DFT results

Formula & Space group & Case & Theory & Remark & Result & measured \\
\hline
MgZnO2 & R3m & at 5 GPa & HSE06 hybrid DFT & - & theoretical lowest direct bandgap 3.499 eV & MgZnO2 (alloy, P63mc): band gap = 4.5 eV (film) \\
HgSe3TeZn3 & No. 156 & - & DD-RSH-CAM & - & theoretical lowest direct bandgap 1.389 eV & - \\
AlBGa2P4 & No. 111 & on the lattice of Ga2AlBAs4 & evGW@r2SCAN & - & theoretical lowest direct bandgap 2.203 eV & - \\
SrCaZrPbO6 & R3 & -1.6% uniaxial strain along [1-100] & evGW0@PBEsol & - & theoretical lowest direct bandgap 3.974 eV & - \\
BaMg2O3 & No. 71 & +1.6% biaxial strain in the (100) plane & HSE06 hybrid DFT & - & theoretical lowest direct bandgap 4.819 eV & - \\
FNaRaS & No. 129 & - & PBEsol+SOC & - & theoretical lowest direct bandgap 2.693 eV & - \\
Cu2CdGeSSe3 & Cm & at 1 GPa & r2SCAN meta-GGA & - & theoretical lowest direct bandgap 0.348 eV & - \\
AlInMgSe4 & No. 82 & - & MVS & - & theoretical lowest direct bandgap 3.198 eV & - \\
BiO2 & No. 15 & +3% uniaxial strain along [001], other dimensions held & HISS & - & theoretical lowest direct bandgap 3.235 eV; energy relative to the unstrained structure 7.319 meV/atom; axial stress under uniaxial loading (tensile positive) 5.549 GPa & unstrained BiO2 (C2/c): optical gap = 2.0 eV (at an unstated temperature) \\
Ba3Nb2O9Sr & No. 164 & +3% uniaxial strain along [11-20] & HSE06 hybrid DFT & - & theoretical lowest direct bandgap 4.385 eV & - \\
BN & No. 42 & +2.25% shear strain between [001] and [100] & rSCAN & - & theoretical lowest direct bandgap 5.189 eV & BN (hexagonal (layered), P63/mmc): smallest direct gap = 6.42 eV (film, 300 K, photocurrent excitation spectroscopy) \\
NaRb2TlBr6 & R-3 & - & HSE06 hybrid DFT & - & theoretical lowest direct bandgap 2.250 eV & - \\
Ga2AlBAs4 & R3m & - & r2SCAN0+SOC & - & theoretical lowest direct bandgap 1.567 eV & - \\
Bi4SSeTe4 & No. 10 & on the lattice of Sn4Te4SeS & HISS & - & theoretical lowest direct bandgap 0.610 eV & - \\
GaAl2P2Sb & Imm2 & - & mBEEF & - & theoretical lowest direct bandgap 1.241 eV & - \\
F6SrZn2 & No. 162 & -1% uniaxial strain along [1-100] & DD-RSH-CAM & - & theoretical lowest direct bandgap 11.92 eV & - \\
rock-salt CaO & No. 225 & -1.6% uniaxial strain along [110] & r2SCAN meta-GGA & - & theoretical lowest direct bandgap 4.524 eV & unstrained CaO (NaCl type, Fm-3m): smallest direct gap = 6.88 eV (single crystal, 2 K, direct gap at X point) \\
F3K2Rb & No. 71 & - & HISS & - & theoretical lowest direct bandgap 8.217 eV & - \\
AsBiOZn & No. 166 & - & HSE06 hybrid DFT & - & theoretical lowest direct bandgap 1.435 eV; reciprocal of the direction-averaged inverse hole effective mass 0.678 mₑ & - \\
Se2Si & No. 122 & - & r2SCAN meta-GGA & - & theoretical lowest direct bandgap 3.013 eV & - \\
S2SnSr & No. 8 & - & HSEsol & - & theoretical lowest direct bandgap 0.813 eV & - \\
InAl3Ga3P4Sb3 & Cm & +3% biaxial strain in the (001) plane & optB88-vdW & - & theoretical lowest direct bandgap 0.286 eV & - \\
BGaInP3 & No. 8 & - & r2SCAN meta-GGA & - & theoretical lowest direct bandgap 1.004 eV & - \\
Hg3S2Se2Zn & No. 35 & - & rSCAN & doubtful: the gap is so narrow that the bands may be crossed or inverted & theoretical lowest direct bandgap 0.109 eV & - \\
O6Sc2Sr3 & No. 139 & -1.2% biaxial strain in the (001) plane & HSE06 hybrid DFT & - & theoretical lowest direct bandgap 4.001 eV & - \\
CdMg2O4Zn & No. 99 & -4.5% biaxial strain in the (001) plane, other dimensions held & BLYP & - & theoretical lowest direct bandgap 1.420 eV & - \\
ordered Mo0.75W0.25O3 & No. 8 & - & r2SCAN meta-GGA & - & theoretical lowest direct bandgap 1.531 eV & - \\
RbHg2InSe4 & I222 & - & RS-DDH & - & theoretical lowest direct bandgap 2.657 eV & - \\
GeGaSbSe & P3m1 & - & PBEsol+D3(BJ) & doubtful: it relaxed to a cell whose proportions differ from the given one's by over 8% & theoretical lowest direct bandgap 0.476 eV & - \\
BrPZn2 & No. 122 & -1% uniaxial strain along [001] & DFT (PBEsol) & - & theoretical lowest direct bandgap 1.765 eV & - \\
OSr & No. 186 & on the lattice of BaO & r2SCAN meta-GGA & - & theoretical lowest direct bandgap 2.608 eV & unstrained OSr (NaCl structure, Fm-3m): smallest direct gap = 5.79 eV (2 K, at X) \\
CuZnGaSe3 & Cm & - & HISS & - & theoretical lowest direct bandgap 1.712 eV & - \\